Simulation summary

[SevenNet-0 (machine-learned potential)] SrAl₂NbO₆ (I4̄2m): cell volume per atom = 10.4 Å3/atom
[rev-vdW-DF2] Ga₃AlB₂N₆ (Amm2), at 0.5 gigapascals: cell volume per atom = 12.4 Å3/atom
[DFT (PBEsol)] NaBiO₃ (R3̄c): cell volume per atom = 13.3 Å3/atom; vs measured: NaBiO3 (R-3): volume = 14.31 Å³/atom (diffraction)
[MACE-MPA-0 (machine-learned potential)] GeBiSbTe₄ (C2/m), biaxial ε∥ = -1.6%, (001) plane: cell volume per atom = 30.9 Å3/atom
[DFT-LDA] rock-salt SnSe (Fm-3m): cell volume per atom = 26.4 Å3/atom; vs measured: volume = 27.27 Å³/atom (diffraction)
[DFT (PBEsol)] CaFeF4 (I4/mcm): cell volume per atom = 12.6 Å3/atom
[DFT (PBEsol)] Ti2NI (P-6m2): cell volume per atom = 14.9 Å3/atom
[PET-MAD-S 1.6+D3(BJ) (machine-learned potential)] TlLuO₂ (R3̄m): cell volume per atom = 16.0 Å3/atom
[DFT (PBE)] SnWO₅ (Pm): cell volume per atom = 14.1 Å3/atom
[PET-OMAD-S (machine-learned potential)] Zn2STe (P-4m2), -1% biaxial strain in the (001) plane: cell volume per atom = 23.2 Å3/atom
[r2SCAN meta-GGA] ThPt₂ (Fd3̄m): cell volume per atom = 19.8 Å3/atom
[DFT-LDA] BeSiN₂ (P6̄m2): cell volume per atom = 9.2 Å3/atom; vs measured: BeSiN2 (Pna21): volume = 8.36 Å³/atom (diffraction)
[CHGNet 0.3.0 (machine-learned potential)] BaZnO₂ (P3₁21): cell volume per atom = 17.6 Å3/atom; vs measured: volume = 17.00 Å³/atom (diffraction)
[PET-MAD-S 1.6 (machine-learned potential)] ordered Hf₀.₅Ti₀.₅N (R3m): cell volume per atom = 13.3 Å3/atom
[DFT (PBE)] LuCrSn₄ (Cmmm): cell volume per atom = 24.5 Å3/atom
[DFT (PBEsol)] BaSrRu₂O₆ (Pmma), Pmma site ordering, fraction of unlike pairs = 67%: cell volume per atom = 12.2 Å3/atom